Calculated properties

Bi2 Na4 O5 (space group P-1, #2) by HSE06 → calculated smallest direct gap 3.15 eV
Ca2 Cd5 (space group Ibam, #72) by r2SCAN → heat of formation -0.29 eV/atom
ordered Mg0.4Cd0.2Zn0.4S (space group I-4m2, #119) by r2SCAN → compression modulus 67 GPa
KPb (space group I41/acd) by r²SCAN's bands fitted to HSE06's (with spin-orbit coupling) → electronic band gap used (HSE06 hybrid functional, spin-orbit effects included) 0.77 eV
chalcopyrite BeSnAs2 (space group I-42d, #122) by HSE06 → heat of formation -0.25 eV/atom
P4S3 (space group Pnma), (010) surface by r²SCAN+rVV10 → surface formation energy 0.14 J m⁻²
Cl1 Co2 La2 (space group P-6m2, #187) by r2SCAN (remark: the magnetic order is undecided) → largest site-resolved magnetic moment 1.69 μ_B, magnetisation μ0M 0.25 T, magnitude of the spin polarization at the Fermi level 48 %, energy of the lowest non-ferromagnetic order relative to the ferromagnetic state 2 meV per magnetic atom
As1 S4 Sc4 (space group I4/m, #87) by r2SCAN → ρ(300 K) for 8 nm × 8 nm wire (r2SCAN, SOC-corrected where applicable) 57.9 micro-ohm cm, τ_Drude (300 K, r2SCAN, SOC-corrected where applicable) 15.6 fs, phonon-limited resistivity at 77 K from the Ziman formula (r2SCAN, including any spin-orbit correction) 3.61 micro-ohm cm, r²SCAN intraband plasma frequency with spin-orbit coupling correction, if any 2.92 eV, r2SCAN phonon-limited temperature coefficient of resistivity α at 300 K with any correction for spin-orbit coupling 0.394 % per K, electrical resistivity anisotropy ratio (max/min) 1.13
TiZn2Al (space group P4/mmm) by anisotropic Eliashberg theory in r²SCAN → anisotropic Eliashberg Tc with the r2SCAN functional (incl. SOC correction, if any) 0.0 K
B1 Co2 Fe1 (space group Pnma, #62) by r²SCAN+DMFT at 600 K with a fixed double counting, paramagnetic, from the conductivity under 0.5 eV → DMFT plasma energy from the partial conductivity sum rule with a cutoff of 0.5 eV 4.78 eV
B-Nb2O5, gap: own, wavelength: 589, thickness: 500 by r²SCAN with independent particles and r²SCANh's gap, at long wavelengths → static refractive index in the independent-particle approximation 2.32, IPA birefringence Δn(0) in the static limit 0.184 [experimental value: refractive index = 2.64 (B, at 632.8 nm)]
Au1 Pb3 (space group Pm-3m, #221) by r2SCAN → magnetic moment 0.00 μB per atom
C1 Cd1 Sc2 (space group P63/mmc, #194) by r2SCAN → theoretical density 4.82 g cm⁻³, E_compound − E_competing phases 10 meV/atom, energy of cohesion 4.71 eV/atom, DOS at EF 0.54 per eV per atom
Sc2SbP (space group P63/mmc) by r²SCAN+rVV10 → heat of formation -1.40 eV/atom
La4 Sn1 Te3 (space group Cmmm, #65) by r2SCAN → average interband ε2 from 800 to 2500 nm 4.0, spectrally averaged (700–1350 nm) volume-normalised absorption of a small nanosphere in water 12.0 μm² per μm³, spectrally averaged (400–700 nm) volume-normalised absorption of a small nanosphere in water 17.4 μm² per μm³
zinc-blende GaSb (space group F-43m, #216), gap: G0W0, wavelength: 365, period: 100, width: 30, height: 150 by r²SCAN+rVV10 with the gap of G0W0 from r²SCAN, with independent particles → index of refraction of the film at 365 nm 3.94, film extinction coefficient at 365 nm 1.75
Cu1 V2 (space group Immm, #71) by r2SCAN → magnetic moment 0.00 μB per atom
Ho2AgO4 (space group Cmce) by r²SCAN with the gap of HSE06, with independent particles → film extinction coefficient at 248 nm 0.33, index of refraction of the film at 248 nm 1.75
Fe3NiP2 (space group Pmm2) by r2SCAN → volume per atom 11.1 A^3/atom
O6 Ta2 Zn1 (space group Pbcn, #60) by r²SCANh → volume per atom 11.2 A^3/atom [experimental value: volume = 11.32 Å³/atom (diffraction)]
La1 Sb4 Th3 (space group Cmmm, #65) by r²SCAN+rVV10 → theoretical density 8.40 g cm⁻³, E_compound − E_competing phases 2 meV/atom, energy of cohesion 5.47 eV/atom, DOS at EF 0.63 per eV per atom
perovskite PbRuO3 (space group Pnma), (001) surface by r2SCAN → surface formation energy 0.90 J m⁻²
Co1 Ge2 (space group Fm-3m, #225) by r2SCAN → theoretical density 7.72 g cm⁻³, E_compound − E_competing phases 62 meV/atom, energy of cohesion 4.17 eV/atom, DOS at EF 0.42 per eV per atom [experimental value: Co1 Ge2 (face-centered orthorhombic): density = 7.5 g/cm³]
MgHg4Te5 (space group I-4m2), (001) surface by r²SCAN+rVV10 → surface formation energy 0.24 J m⁻²
Bi2 Pb2 Te5 (space group P-3m1, #164) by r²SCAN+rVV10 → elastic shear modulus 15 GPa, modulus of elasticity 38 GPa
AgAuO2 (space group P21/c) by DD-r²SCANH with spin-orbit coupling → lowest direct band-to-band transition energy minus band gap in DD-r2SCANH 0.28 eV
Al1 F6 K3 (space group Fm-3m, #225) by r²SCAN+rVV10 → magnetic moment 0.00 μB per atom
(10-14) Ni2 Sn2 V1 Y1 surface (space group R3m, #160), no spin by r2SCAN (remark: may be polar) → surface formation energy 1.58 J m⁻²
Cu3 In1 Te4 (space group P-4m2, #115) by r2SCAN → theoretical density 6.16 g cm⁻³, E_compound − E_competing phases 35 meV/atom, energy of cohesion 3.09 eV/atom, DOS at EF 0.46 per eV per atom
ordered Mg0.5Cd0.5GeP2 (space group I-4, #82) by r2SCAN → volume per atom 22.2 A^3/atom
Th3PN3 (space group R3m) by r2SCAN → volume per atom 19.2 A^3/atom
Se4 Ta1 Tl3 (space group I-43m, #217) by r²SCAN's bands fitted to HSE06's (with spin-orbit coupling) → electronic band gap used (HSE06 hybrid functional, spin-orbit effects included) 2.35 eV